Calculations on a sheet of SiGeC2 with revTPSS (remark: doubtful: it includes the strain energy of another functional's geometry) yield an energy of mixing from SiC and GeC as such sheets of 3.677 meV/atom.
Calculations on SnGeS2Se2 (C2/m) with r2SCAN+D3(BJ) yield a hole mass (harmonic mean over directions) of 0.474 m_e.
Experimentally, undoped AlN (2H, P63mc) has a band gap of 6.2 eV (direct). Calculations on the neutral oxygen interstitial (O_{i}) in AlN (I4/mmm) (under -2% of biaxial strain in the (001) plane, 32-atom cell) with HSE06+D3(BJ) yield a calculated widest gap near the Fermi level of 5.806 eV and a calculated gap between filled and empty levels of 5.806 eV.
With PBEsol, we obtain for GaAl2InAsPSb2 (Cm) a mean distance from Ga to its 4 nearest neighbours of 2.540 Å and a mean distance from Al to its 4 nearest neighbours of 2.571 Å.
With rev-vdW-DF2, we obtain for an arsenic-for-tellurium substitution (As_{Te}) (next to 3 Pt) in PtPdTe2 (R3m) (12.5% As) a lattice constant a of 3.969 Å, a lattice constant c of 19.84 Å, a mean distance from the doped site to its 3 nearest neighbours of 2.461 Å and a change in volume per atom of -1.935 %.
With PBEsol, we obtain for the (10-10) face of hexagonal PbPt (14.9 Å film) a surface energy of 0.81 J/m2.
In the lab, Ta3N5 (orthorhombic, Cmcm) shows an ionisation energy of 6.2 eV (nanostructure, UPS). With PBE, we obtain for the (001) surface of Ta3N5 (Cmcm) (5.2 Å film) an ionization energy of 5.27 eV.
With PBEsol, we obtain for AlInCu2O4 (P-3m1) a mean electron effective mass of 0.54 m_e.
Calculations on Cu2CeSiGe (I4mm) with PBE yield a largest spin moment on one atom of 0.435 μB.
Measurements on bulk Y2O3 (Ia-3) find a band gap of 5.6 eV (approximate). With HSEsol, we obtain for the (0001) face of A-type Y2O3 (P-3m1) (5.8 Å film) a calculated smallest direct gap of 5.559 eV.
Calculations on ordered Sn0.25Si0.75 (P3m1) with PBE yield a volume of 24.0 Å³/atom.
Calculations on the (110) surface of TiAu2 (I4/mmm) (4.8 Å film) with MACE-MPA-0 (machine-learned potential) yield a surface energy of 1.00 J/m2.